Simulation summary

zirconium tungstate (space group P-3m1, No. 164) / HSE06+D3 / calculated minimum direct band gap 5.113 eV / hole effective mass m<sub>h</sub>* harmonically averaged over directions 3.852 m₀; vs experiment: ZrW2O8 (P213): band gap 4.0 eV
CO2-III (space group Cmce) / HISS / calculated minimum direct band gap 9.778 eV / hole effective mass m<sub>h</sub>* harmonically averaged over directions 2.879 m₀
La<sub>2</sub>OSeF<sub>2</sub> (space group R-3m, No. 166), 4 GPa / hybrid DFT (HSE06) / calculated minimum direct band gap 4.148 eV
C<sub>10</sub>H<sub>10</sub>Br<sub>4</sub>N<sub>2</sub>Pt (space group C2/m, No. 12), in the C<sub>10</sub>H<sub>10</sub>Cl<sub>4</sub>N<sub>2</sub>Pt lattice / GW (G0W0 from HSE06) / calculated minimum direct band gap 2.995 eV